DFT results

Within r2SCAN+rVV10, KLiBeF4 (P63) is found to have a density of 2.37 g/cm³, an energy above competing phases of 4 meV/atom and a cohesive energy of 4.78 eV/atom.

Within r2SCAN+rVV10, tetragonal LiCuAs (P4/nmm) (without spin polarization) is found to have a volume of 15.0 Å³ per atom.

Within DFT-PBE, phoenicochroite (basic lead chromate) is found to have a volume of 17.2 Å³ per atom. Measurements on it find a volume of 16.27 Å³/atom (293 K, diffraction).

cubic perovskite cesium cadmium fluoride was studied in DD-r2SCANH with spin-orbit coupling, where its calculated band gap equals 8.20 eV.

Within DFT (LDA), orthorhombic LiRhTiO₄ (Imma) is found to have a density of 5.25 g/cm³. Experimentally, LiRhTiO4 (spinel, Fd-3m) has a density of 4.94 g/cm³ (X-ray).

Within r2SCAN+D4, trigonal Ti₃VS₄ (P3̄m1) is found to have a volume of 15.0 Å³ per atom.

Within DFT-r2SCAN, cubic cadmium pyroniobate (Fd3̄m) is found to have a net moment of 0.00 μB per atom.

Within DFT-r2SCAN, orthorhombic Ba₂MnO₂(CO₃) (Pmc2₁) is found to have a largest atomic moment of 3.97 μB, a magnetisation of 0.00 T and a lead of parallel spins over the best other order of -75 meV per magnetic atom.

BaSrBi2O6 (Cm) was studied in DFT-HSE06, where its calculated least direct gap equals 2.08 eV, its density equals 7.68 g/cm³ and its energy above competing phases equals 20 meV/atom.

Within DFT-HSE06, orthorhombic CaAl₂ThO₆ (Pmn2₁) is found to have an energy of formation of -3.38 eV per atom.

Within DFT-r2SCAN, rhombohedral Li₃Ta₃Se₄S₂ (R3m) is found to have a bulk modulus of 80 GPa.

Within DFT-r2SCAN, CaGd2SnC (P4/mmm) is found to have a net moment of 0.00 μB per atom.

Within the learned potential PET-OMATPES, at its own relaxed structure and not DFT's, orthorhombic Ca₅Ni₂O₈ (Immm) is found to have a volume in a learned potential, at its own relaxed structure of 12.94 Å³ per atom, a formation energy in a learned potential, at its own relaxed structures of -2.414 eV per atom and an energy above rivals in a learned potential, at its own relaxed structures of 103 meV per atom.

triclinic Fe₃O₂F₅ (P1̄) was studied in r2SCAN+U, where its largest atomic moment equals 3.97 μB, its magnetisation equals 0.00 T and its lead of parallel spins over the best other order equals -186 meV per magnetic atom.

Within DFT-r2SCAN, monoclinic Co₃Fe₃O₈ (C2/m) is found to have an energy of formation of -1.49 eV per atom.

monoclinic BaSrPI (P2₁/m) was studied in DD-RSH-CAM with spin-orbit coupling, where its calculated excess of the least direct gap over the band gap by DD-RSH-CAM equals 0.02 eV.